Task: estimate the PET-MAD-S 1.6 (machine-learned potential) result for tetragonal YAu2In [I4/mmm].
Answer: cell volume per atom 21.1 Å³/atom
Experiment gives YAu2In (Fm-3m) a volume of 20.47 Å³/atom (diffraction).

Task: estimate the HSE06 result for rhombohedral Sr3Zn3BiAs2H3 [R3].
Answer: cell volume per atom 20.1 Å³/atom

Q: What does r2SCAN give for half-Heusler NbFeBi?
A: The cell volume per atom is 18.4 Å³/atom.

Task: estimate the PBEsol result for rhombohedral KAsTe2 [R3m].
Answer: cell volume per atom 31.4 Å³/atom

Task: estimate the HSE06 result for orthorhombic YRhNiIn [Imm2] (remark: doubtful: it relaxed to a cell whose proportions differ from the given one's by over 8%).
Answer: cell volume per atom 17.5 Å³/atom

Task: estimate the AM05 result for rhombohedral ordered In0.25Al0.75P0.5As0.5 [R3m] (at 2 gigapascals).
Answer: cell volume per atom 22.4 Å³/atom

Task: estimate the PBEsol result for orthorhombic ordered ZrTaSi0.5Ge0.5 [Imma].
Answer: cell volume per atom 18.0 Å³/atom

Task: estimate the vdW-DF3-opt2 result for fcc gold (uniaxially strained by +2% along [110]).
Answer: cell volume per atom 17.5 Å³/atom
Experimentally, unstrained Au (Fm-3m) has a volume of 16.88 Å³/atom (293 K, diffraction).

Task: estimate the r²SCAN+SOC result for orthorhombic W2Ru3Ag3 [Amm2].
Answer: cell volume per atom 15.4 Å³/atom

Q: What does PBEsol give for Y2AlSi2 [C2/m]?
A: The cell volume per atom is 19.8 Å³/atom.
Experiment gives Y2AlSi2 (Immm) a volume of 20.17 Å³/atom (diffraction).

Q: What does PET-OMat-S (machine-learned potential) give for tetragonal NiSi (nickel monosilicide) [P4/nmm]?
A: The cell volume per atom is 11.6 Å³/atom.
In the lab, NiSi (Pnma) shows a volume of 12.09 Å³/atom (diffraction).

Task: estimate the vdW-DF3-opt2 result for tetragonal Ti4NiAg [P4/mmm].
Answer: cell volume per atom 15.6 Å³/atom

Q: What does r2SCAN give for ZrCu2Ga [Fm-3m]?
A: The cell volume per atom is 14.8 Å³/atom.

Q: What does PBEsol give for Ta2Si3C4Ge [I-4m2]?
A: The cell volume per atom is 13.5 Å³/atom.

Task: estimate the HSE06 result for ZrMo2N3 [P-6m2].
Answer: cell volume per atom 10.4 Å³/atom

Task: estimate the PET-MAD-S 1.6 (machine-learned potential) result for hexagonal Re3N [P-6m2].
Answer: cell volume per atom 12.2 Å³/atom

Q: What does GFN1-xTB (tight binding) give for trigonal GeBi4Te7 [P-3m1]?
A: The cell volume per atom is 28.9 Å³/atom.

Task: estimate the TM result for rhombohedral LuScB2O6 [R-3].
Answer: cell volume per atom 10.7 Å³/atom

Q: What does optB88-vdW give for cubic NbIrTiAl [F-43m] (remark: not the ground state)?
A: The cell volume per atom is 15.8 Å³/atom.

Task: estimate the r2SCAN result for rhombohedral BaAlGaB2O7 [R3] (uniaxially strained by +2.4% along [11-20]).
Answer: cell volume per atom 15.2 Å³/atom

Q: What does PBEsol give for ZnCd3Hg2Se4Te2 [Cm]?
A: The cell volume per atom is 29.2 Å³/atom.

Q: What does r2SCAN give for rhombohedral BaIr2Ni [R3m]?
A: The cell volume per atom is 22.6 Å³/atom.

Q: What does r²SCAN+D3(BJ) give for CsTiO6Cl [P312]?
A: The cell volume per atom is 15.3 Å³/atom.

Task: estimate the MS1 result for rhombohedral LaLuSbTe [R3m].
Answer: cell volume per atom 30.6 Å³/atom